First-principles data

GaAlO₃ (gallium aluminum oxide) in R3c, rhombohedral, ε_[0001] = +1.5%, uniaxial by DFT (LDA) -> calculated minimum vertical band gap 3.774 eV [experiment: GaAlO3 (alloy, R-3c): band gap 6.45 eV (film, XPS energy-loss onset)]
W₃NbSi₈ (tungsten niobium silicide) in C2/m, monoclinic by PW91 (remark: doubtful: it includes the strain energy of another functional's geometry) -> ΔEf -0.3 eV per atom
TaPt₂Se₄Te₂ in C2/m, monoclinic, keeping the VPt₂Se₄Te₂ lattice by DFT-PBEsol -> electronic DOS in a window of about ±0.2 eV centered on the Fermi energy 0.684 states/eV per atom
Pt₂SbAs in P6̄m2, hexagonal, -1% isotropic strain within the (0001) plane by SevenNet-0 (machine-learned potential) -> E_strained − E_unstrained 2.025 meV/atom, mean in-plane normal stress in the tension-positive convention -1.589 GPa
CsKTeCl₆ in F4̄3m, cubic, ε_[110] = -2%, uniaxial by DFT-PBE (remark: doubtful) -> orientationally averaged effective hole mass (harmonic average) 2.232 mₑ
CuO in P42/mmc, +2% uniaxial strain along [110] by DFT-r2SCAN -> atomic volume 11 A^3/atom [experiment: unstrained CuO (C2/c): volume 10.11 Å³/atom (diffraction)]
CsCu₂Br₃ (cesium copper bromide) in Cmcm, orthorhombic by DFT-r2SCAN -> atomic volume 29 A^3/atom [experiment: volume 29.52 Å³/atom (diffraction)]
Zr₅AgSb₃ (zirconium silver antimonide) in P6₃/mcm, hexagonal, ε_[112̄0] = +1.6%, uniaxial by PET-OMat-S (machine-learned potential) -> atomic volume 22 A^3/atom